Calculated properties

Within PBEsol0, AuCaBaP (F-43m) is found to have a calculated E_g (direct) of 1.875 eV. HgZn2PbSe2Te2 (Cm) was studied in B1WC, where its calculated E_g (direct) equals 1.879 eV. KBC (P-6m2) was studied in HSE03, where its calculated E_g (direct) equals 1.467 eV. mercury(II) cyanamide (HgCN2) (P2_1/c) (+1.5% (010) biaxial strain) was studied in r²SCAN+rVV10, where its calculated E_g (direct) equals 2.467 eV. Within HSE, AlGaInN3 (P3m1) (-3% (11-20) biaxial strain) is found to have a calculated E_g (direct) of 2.072 eV. SrBaICl3 (R3m) was studied in HSE, where its calculated E_g (direct) equals 5.797 eV. ZnSiN2 (R-3m) was studied in GW (G₀W₀@PBEsol), where its calculated E_g (direct) equals 4.087 eV. Within TASK, ZnMgSi2Sb3P (P1) (uniaxial ε_[001] = +1.6%, ε_⊥ = 0) is found to have a calculated E_g (direct) of 1.540 eV. Within PBE0@PBE, Al3InAs4 (Pm) is found to have a calculated E_g (direct) of 2.693 eV. LaLi2AgP2 (P-3m1) was studied in GW (G₀W₀@r²SCAN), where its calculated E_g (direct) equals 0.691 eV. CsRb2Br3 (P-3m1) (on the lattice of CsRb2Cl3) was studied in DD-r²SCANH, where its calculated E_g (direct) equals 7.500 eV. Within MGGAC, Al3InN4 (Pm) (-1% (010) biaxial strain) is found to have a calculated E_g (direct) of 3.060 eV. zinc tantalate (ZnTa2O6) (P4_2/mnm) was studied in HSEsol, where its calculated E_g (direct) equals 4.360 eV. Experimentally, ZnTa2O6 (Pbcn) has a band gap of 4.36 eV. silver tetrathiophosphate (Ag3PS4) (Pmn2_1) (+1% (100) biaxial strain, out-of-plane dimension fixed) was studied in GW (G₀W₀@r²SCAN), where its calculated E_g (direct) equals 2.063 eV. Experimentally, unstrained Ag3PS4 (Pmn21) has an optical gap of 2.43 eV (at room temperature, by diffuse reflectance). Rb4HCl2Br (P2/m) was studied in HSE, where its calculated E_g (direct) equals 4.744 eV. AlYTe3 (P2_1/m) was studied in GGA-PBEsol, where its calculated E_g (direct) equals 1.014 eV.